Computed values

* Mo2N in R-3m: PBEsol D(E) averaged from about 0.2 eV below to about 0.2 eV above EF 0.564 states/eV per atom, mean Fermi velocity ⟨vF⟩ 4.133 10⁵ m/s
* CoNiAs2 in P-3m1, -0.8% uniaxial strain along [11-20]: PBE D(E) averaged from about 0.2 eV below to about 0.2 eV above EF 0.673 states/eV per atom, mean Fermi velocity ⟨vF⟩ 4.357 10⁵ m/s, strain energy 0.324 meV atom⁻¹, axial stress under uniaxial loading (tensile positive) -0.996 GPa
* NaLiMn2S4 in Pmm2: vdW-DF2 (remark: not the ground state) D(E) averaged from about 0.2 eV below to about 0.2 eV above EF 0.423 states/eV per atom, spin polarisation in the vicinity of the Fermi level 74.05 %, maximum site-projected spin moment 3.851 μ_B
* SbNbSe4, nanosheet, under an in-plane biaxial strain of +0.75%: PBE D(E) averaged from about 0.2 eV below to about 0.2 eV above EF 0.215 states/eV per atom, strain energy 1.000 meV atom⁻¹, mean in-plane 2D stress (positive = tensile) 0.493 N/m
* TaMoS4, nanosheet: PBEsol D(E) averaged from about 0.2 eV below to about 0.2 eV above EF 0.449 states/eV per atom
* bcc Ag: PBEsol+SOC D(E) averaged from about 0.2 eV below to about 0.2 eV above EF 0.294 states/eV per atom, mean Fermi velocity ⟨vF⟩ 13.52 10⁵ m/s
* TaMoCo3Ni3 in Pm, -0.75% isotropic strain within the (001) plane: PBEsol D(E) averaged from about 0.2 eV below to about 0.2 eV above EF 0.651 states/eV per atom, strain energy 2.072 meV atom⁻¹, average in-plane stress (tensile positive) -4.102 GPa
* Pt3SSe3Te2 in P3m1: PBE (remark: doubtful) D(E) averaged from about 0.2 eV below to about 0.2 eV above EF 0.293 states/eV per atom
* ZnSbAsO in P4/nmm: r2SCAN D(E) averaged from about 0.2 eV below to about 0.2 eV above EF 0.100 states/eV per atom
* LaGa2 in P6/mmm: revPBE+D3(BJ) D(E) averaged from about 0.2 eV below to about 0.2 eV above EF 0.495 states/eV per atom, mean Fermi velocity ⟨vF⟩ 5.118 10⁵ m/s
* SnSi2 in P-3m1: PBEsol D(E) averaged from about 0.2 eV below to about 0.2 eV above EF 0.312 states/eV per atom
* V3BiSb in R-3m, +1% isotropic strain within the (0001) plane: r2SCAN D(E) averaged from about 0.2 eV below to about 0.2 eV above EF 1.019 states/eV per atom, strain energy 2.491 meV atom⁻¹, average in-plane stress (tensile positive) 2.036 GPa
* fct FePt, +1.5% isotropic strain within the (001) plane: optB88-vdW D(E) averaged from about 0.2 eV below to about 0.2 eV above EF 0.729 states/eV per atom, mean Fermi velocity ⟨vF⟩ 4.601 10⁵ m/s, spin polarisation in the vicinity of the Fermi level -50.21 %, maximum site-projected spin moment 2.973 μ_B, strain energy 6.776 meV atom⁻¹, average in-plane stress (tensile positive) 3.594 GPa [experimental value: FePt (P4/mmm): ordered moment = 2.8 μB (for Fe, by neutron diffraction, on a bulk sample)]
* CuCo7 in P4/mmm, -1.5% isotropic strain within the (001) plane: PBEsol D(E) averaged from about 0.2 eV below to about 0.2 eV above EF 1.133 states/eV per atom, spin polarisation in the vicinity of the Fermi level -71.99 %, maximum site-projected spin moment 1.637 μ_B
* SrAl2PbO6 in P4/mmm: r2SCAN D(E) averaged from about 0.2 eV below to about 0.2 eV above EF 0.505 states/eV per atom
* LiReSbBi in I4/mmm: r2SCAN D(E) averaged from about 0.2 eV below to about 0.2 eV above EF 0.476 states/eV per atom, spin polarisation in the vicinity of the Fermi level 9.71 %
* ZrTaSi4 in F222, same cell size and shape as TiTaSi4: SCAN D(E) averaged from about 0.2 eV below to about 0.2 eV above EF 0.182 states/eV per atom
* InAuSe in P4/mmm: optB86b-vdW (remark: doubtful) D(E) averaged from about 0.2 eV below to about 0.2 eV above EF 0.517 states/eV per atom, mean Fermi velocity ⟨vF⟩ 6.379 10⁵ m/s
* NbW in Pm-3m: LDA D(E) averaged from about 0.2 eV below to about 0.2 eV above EF 0.543 states/eV per atom, mean Fermi velocity ⟨vF⟩ 8.839 10⁵ m/s
* SiC in Pmma: PBE+D3 D(E) averaged from about 0.2 eV below to about 0.2 eV above EF 0.199 states/eV per atom, mean Fermi velocity ⟨vF⟩ 8.565 10⁵ m/s
* fluorite-type ScH2 in Fm-3m, +3% biaxial strain in the (001) plane: PBEsol D(E) averaged from about 0.2 eV below to about 0.2 eV above EF 0.244 states/eV per atom, mean Fermi velocity ⟨vF⟩ 5.486 10⁵ m/s, strain energy 8.702 meV atom⁻¹, average in-plane stress (tensile positive) 5.176 GPa
* Li2InSn in P63/mmc, under an applied pressure of 2 GPa: r2SCAN D(E) averaged from about 0.2 eV below to about 0.2 eV above EF 0.522 states/eV per atom
* HfNb3Si4 in Pmmm, at 8 GPa: PBEsol D(E) averaged from about 0.2 eV below to about 0.2 eV above EF 0.475 states/eV per atom
* ZnPb3 in I4/mmm: PBE D(E) averaged from about 0.2 eV below to about 0.2 eV above EF 0.544 states/eV per atom, mean Fermi velocity ⟨vF⟩ 9.304 10⁵ m/s, ΔE relative to Fm-3m -3.56 meV atom⁻¹